A neutral native P interstitial (P$_{\mathrm{i}}$) in NaInP (C2/m, #12) (36-atom cell) was studied in DFT-HSE06, where its calculated widest gap near the Fermi level equals 0.670 eV and its calculated gap between filled and empty levels equals 0.000 eV. Within DFT-r2SCAN, a Gd dopant on a vanadium site (Gd$_{\mathrm{V}}$) in zircon-type lanthanum vanadate (1 in 6) is found to have a calculated widest gap near the Fermi level of 1.853 eV and a calculated gap between filled and empty levels of 0.732 eV. Experimentally, undoped LaVO4 (monoclinic monazite, P21/c) has a band gap of 3.5 eV (powder). MgCd$_{2}$S$_{3}$ (Cm, #8) was studied in optPBE-vdW, where its calculated widest gap near the Fermi level equals 1.724 eV and its calculated gap between filled and empty levels equals 1.724 eV. A Sc dopant on an In site (Sc$_{\mathrm{In}}$) in wolframite indium tantalate (1 in 4) was studied in r2SCAN0, where its calculated widest gap near the Fermi level equals 6.493 eV and its calculated gap between filled and empty levels equals 6.493 eV. Within DD-r2SCANH, Bi substituting for Ag in AgAlTe2 (I-42d) (1 in 8) is found to have a calculated widest gap near the Fermi level of 1.394 eV and a calculated gap between filled and empty levels of 1.394 eV. In the lab, undoped AgAlTe2 (I-42d) shows a band gap of 2.3 eV. P substituting for N (next to 1 N) in BaWN3 (C2/m) (1 in 18) was studied in evGW0@r2SCAN, where its calculated widest gap near the Fermi level equals 2.016 eV and its calculated gap between filled and empty levels equals 2.016 eV. Within DFT-PBEsol, a S dopant on an O site (S$_{\mathrm{O}}$) (4-fold site) in RbScSe$_{2}$O$_{6}$ (P6$_{3}$mc, #186) (1 in 24) is found to have a calculated widest gap near the Fermi level of 2.897 eV and a calculated gap between filled and empty levels of 2.897 eV. Experiment gives undoped RbScSe2O6 (P63mc) an optical gap of 4.9 eV (298 K, UV-vis diffuse reflectance). Within DFT-HSE06, a Bi dopant on a Te site (Bi$_{\mathrm{Te}}$) (site 2 of 3) in a sheet of Mo$_{2}$STe$_{3}$ (1 in 18) is found to have a calculated widest gap near the Fermi level of 1.212 eV and a calculated gap between filled and empty levels of 0.000 eV. Within DFT-HSE06, SrCa$_{3}$Sn$_{4}$O$_{12}$ (Pm, #6) is found to have a calculated widest gap near the Fermi level of 3.976 eV and a calculated gap between filled and empty levels of 3.976 eV. A substitutional Li dopant (Li$_{\mathrm{B}}$) (6-fold site) in α-boron (1 in 48) was studied in DFT-HSE06, where its calculated widest gap near the Fermi level equals 0.798 eV and its calculated gap between filled and empty levels equals 0.798 eV. Measurements on undoped B (phase not stated) find a band gap of 1.6 eV. Within CAM-B3LYP, a Sr dopant on a Ba site (Sr$_{\mathrm{Ba}}$) (site 1 of 2) in barium bromide (BaBr$_{2}$) (P31m, #157) (1 in 9) is found to have a calculated widest gap near the Fermi level of 7.924 eV and a calculated gap between filled and empty levels of 7.924 eV. Within r2SCAN+rVV10, 3R-indium monoselenide is found to have a calculated widest gap near the Fermi level of 0.839 eV and a calculated gap between filled and empty levels of 0.839 eV. As measured, it has a band gap of 1.22 eV (modulated reflectance at room temperature). A Si dopant on a Sb site (Si$_{\mathrm{Sb}}$) in NaBeSb (P6$_{3}$/mmc, #194) (1 in 8) was studied in DFT-r2SCAN, where its calculated widest gap near the Fermi level equals 0.966 eV and its calculated gap between filled and empty levels equals 0.000 eV. A S dopant on a P site (S$_{\mathrm{P}}$) (next to 1 Al and 3 In) in In$_{2}$Al$_{5}$P$_{3}$Sb$_{4}$ (R3m, #160) (11.1% S) was studied in DFT-HSE06, where its calculated widest gap near the Fermi level equals 0.211 eV and its calculated gap between filled and empty levels equals 0.000 eV. Within DFT-r2SCAN, neutral interstitial O (O$_{\mathrm{i}}$) in CsCaSbCl$_{6}$ (P312, #149) (27-atom cell) is found to have a calculated widest gap near the Fermi level of 2.902 eV and a calculated gap between filled and empty levels of 2.902 eV. YSc$_{3}$Al$_{2}$N$_{6}$ (C2/m, #12) was studied in HLE16, where its calculated widest gap near the Fermi level equals 0.833 eV and its calculated gap between filled and empty levels equals 0.833 eV.